Computed values

| Formula | Symmetry | Case | Theory | Cell volume per atom [A^3/atom] | experiment |
|---|---|---|---|---|---|
| HfZrInAl | P4mm, #99 | - | r2SCAN | 20 | - |
| YLuSi2 | Amm2 | - | r2SCAN+D3(BJ) | 20 | - |
| Cr2B | I4/mcm, #140 | +1% (001) biaxial strain | HSE06 | 9 | unstrained Cr2B (I4/mcm): volume 9.67 Å³/atom (diffraction) |
| Ge3Sn2S2Te3 | R3m, #160 | - | PET-OMat-S (machine-learned potential) | 27 | - |
| Ta4SnC2Se | P-6m2, #187 | - | SevenNet-0 (machine-learned potential) | 15 | - |
| CuAlTe2 | I-42d, #122 | uniaxial strain ∥ [100]: -0.8% | PET-OMat-S (machine-learned potential) | 28 | - |
| Mg2Ge5ZnO8 | P4mm, #99 | under an applied pressure of 2 GPa | LDA | 13 | - |
| Na2GaI3 | C2/m, #12 | Immm configuration | PBEsol | 33 | - |